CdRh₄Y (P6₃mc, No. 186) by DFT-r2SCAN -> calculated band gap 0.00 eV
lithium metaborate (Cmc2₁, No. 36) by DFT-HSE06 -> calculated band gap 7.04 eV; vs measured: LiBO2 (P21/c): optical gap 7.56 eV (vacuum-UV transmission cutoff)
Co₂MnSc (Fm3̄m, No. 225) by DFT-r2SCAN -> calculated band gap 0.00 eV
V₄HfMg₁₂O₁₈ (P2/m, No. 10) by r²SCANh -> calculated band gap 1.51 eV
aragonite-type strontium carbonate by DFT-r2SCAN -> calculated band gap 5.14 eV
Mg₂SbN (Cmcm, No. 63) by DFT-r2SCAN -> calculated band gap 0.00 eV
ordered CdTe₀.₇₅S₀.₂₅ (R3m, No. 160) by DFT-HSE06 -> calculated band gap 1.06 eV
TaLuB₄ (P6/mmm, No. 191) by DFT-r2SCAN -> calculated band gap 0.00 eV